First-principles data

We ran r²SCAN+rVV10 on monoclinic Ba3ScSb3 (space group P2_1/c) and found that its formation energy is -1.27 eV per atom.
When Rh5SnP (space group P4/mmm) is calculated with r2SCAN, the colour CIELAB (L*) is 81, the colour CIELAB (a*) is -4, the colour CIELAB (b*) is -2 and the colour CIELAB (C*) is 4.
When melilite-type Eu2MnSi2O7 is calculated with r²SCAN+U, the magnetic moment is 0.75 μB per atom. Experimentally, it has a saturation moment per atom of 0.75 μB (powder, M(H) up to 9 T at 1.8 K).
When monoclinic Sc5Zr (space group Cm) is calculated with r2SCAN, the resistivity times mean free path along worst axis is 31.4 ×10⁻¹⁶ Ω m² and the spin polarisation of current is 40 %.